Sc2AuAg [No. 123] was studied in OFR2, where its density of states within about 0.2 eV of the Fermi energy equals 0.702 states/eV per atom and its ⟨v_F⟩ equals 4.626 10⁵ m/s. Within mBEEF, Y2LaInO [No. 123] is found to have a density of states within about 0.2 eV of the Fermi energy of 0.652 states/eV per atom. Li2ZnAsS4 [No. 121] was studied in WC (remark: doubtful: the average over energy may be far from the value at the Fermi level itself, and can even change the other way), where its density of states within about 0.2 eV of the Fermi energy equals 0.374 states/eV per atom. Within rMS-RPBEl, Sr2TiAlO6 [No. 225] is found to have a density of states within about 0.2 eV of the Fermi energy of 0.433 states/eV per atom. Within DFT (PBEsol), TiMoCu6 [No. 123] is found to have a density of states within about 0.2 eV of the Fermi energy of 0.551 states/eV per atom, a stiffness matrix element C11 of 307.9 GPa, a stiffness matrix element C12 of 36.87 GPa, a stiffness matrix element C13 of 134.4 GPa, a stiffness matrix element C33 of 269.9 GPa and a stiffness matrix element C44 of 84.56 GPa. NiAl2 [No. 189] was studied in LAK, where its density of states within about 0.2 eV of the Fermi energy equals 0.356 states/eV per atom. fluorite-type nickel disilicide ((001) in-plane biaxial strain of +2%, no out-of-plane cell relaxation) was studied in DFT (LDA), where its density of states within about 0.2 eV of the Fermi energy equals 0.302 states/eV per atom, its ⟨v_F⟩ equals 6.921 10⁵ m/s, its intraband plasma frequency ω_p (isotropic average) equals 5.774 eV, its in-plane Drude plasma frequency equals 5.835 eV, its Drude plasma energy ħω_p along the c axis equals 5.651 eV and its mean ρ_0 × λ over crystal directions equals 12.13 10⁻¹⁶ Ω m². In experiments on unstrained NiSi2 (Fm-3m), the plasma energy is 4.6 eV (Drude fit to optical constants). In experiments on unstrained NiSi2 (Fm-3m), the plasma energy is 4.6 eV. Within BEEF-vdW, CaScLi2Ga2 [No. 164] (+4.5% biaxial strain parallel to (0001)) is found to have a density of states within about 0.2 eV of the Fermi energy of 0.678 states/eV per atom, a strain-induced change in total energy of 24.95 meV per atom and an average in-plane normal stress (+ tensile, − compressive) of 3.925 GPa. MgCuGa [No. 189] was studied in MS1, where its density of states within about 0.2 eV of the Fermi energy equals 0.321 states/eV per atom. Within DFT (PBEsol), WRuCoNi [No. 47] is found to have a density of states within about 0.2 eV of the Fermi energy of 0.676 states/eV per atom, a ⟨v_F⟩ of 2.880 10⁵ m/s, a spin polarisation near the Fermi level of -26.94 %, a Hill-averaged shear modulus G_H of 153.4 GPa, an aggregate Young's modulus Y (VRH) of 393.3 GPa and a maximum local spin moment of 0.560 Bohr magnetons. Ta [Im-3m] (+4.5% shear strain between [110] and [001]) was studied in DFT (LDA), where its density of states within about 0.2 eV of the Fermi energy equals 1.346 states/eV per atom, its ⟨v_F⟩ equals 6.073 10⁵ m/s, its intraband plasma frequency ω_p (isotropic average) equals 9.412 eV, its mean ρ_0 × λ over crystal directions equals 3.953 10⁻¹⁶ Ω m² and its shear stress σ_s equals 3.306 GPa. In experiments on unstrained Ta (Im-3m), the plasma energy is 7.2 eV (295 K, Drude fit). Within DFT (LDA), TaVGa [Imma] is found to have a density of states within about 0.2 eV of the Fermi energy of 0.749 states/eV per atom. Within hybrid DFT (HSE06), YRhAuAg [No. 47] is found to have a density of states within about 0.2 eV of the Fermi energy of 0.088 states/eV per atom. Within AM05, Ga2Al2N3Sb [Cmm2] is found to have a density of states within about 0.2 eV of the Fermi energy of 0.322 states/eV per atom. Within DFT (r2SCAN), TaTiSb [No. 129] is found to have a density of states within about 0.2 eV of the Fermi energy of 0.656 states/eV per atom, an intraband plasma frequency ω_p (isotropic average) of 4.255 eV, an in-plane Drude plasma frequency of 4.811 eV, a Drude plasma energy ħω_p along the c axis of 2.830 eV, a mean ρ_0 × λ over crystal directions of 12.61 10⁻¹⁶ Ω m² and a basal-plane resistivity scaling figure of merit (ρ_0λ) of 9.947 10⁻¹⁶ Ω m². V4GaGe [No. 123] was studied in DFT (PBEsol), where its density of states within about 0.2 eV of the Fermi energy equals 0.766 states/eV per atom.